Calculated properties

AlGeSb (R3̄m, no. 166) by GGA-PBEsol -> volume 27.4 A^3/atom
Cu₂O₄Si (I4̄2d, no. 122), +0.8% isotropic strain within the (001) plane by PET-OMat-S (machine-learned potential) -> volume 11.5 A^3/atom
FeO₄Ta (I4̄m2, no. 119), -3.6% isotropic strain within the (001) plane by r²SCAN (remark: doubtful: the result may have an error that comes from the set-up or the analysis) -> highest spin magnetic moment among all atomic sites 3.902 μ_B [lab value: unstrained FeO4Ta (P42/mnm): ordered moment 2.96 μB (for Fe, 77 K)]
tetradymite Bi₂STe₂ by HSE06+D3 -> theoretical band gap 0.73 eV [lab value: band gap 0.22 eV (polycrystal, from the Seebeck coefficient against temperature)]